{"compound": "orthorhombic chromium vanadate", "space_group": "Cmcm", "method": "r2SCAN+U", "calculated bandgap energy [eV]": 2.4, "experimental value": "band gap = 2.62 eV (orthorhombic CrVO4-type (phase III), powder, 300 K, optical absorption)"}
{"compound": "monoclinic Tm11Sb2Te20", "space_group": "P2/m", "system": "neutral vacant tellurium site", "method": "r2SCAN+rVV10", "remark": "4f moments left out", "net moment change per monovacancy (ΔM_vac) [Bohr magnetons]": 0.00}